Computed values

Crystal	Space group	expt.	Method	Length of lattice vector a [angstrom]	Lattice parameter c [angstrom]	Calculated density [g/cm^3]	Mean nearest-neighbour (NN) spacing [angstrom]
Cs3ZnCl5	I4/mcm	a = 9.242, c = 14.493 Å (292 K, diffraction)	DFT-PBEsol	9.131	14.35	3.562	2.783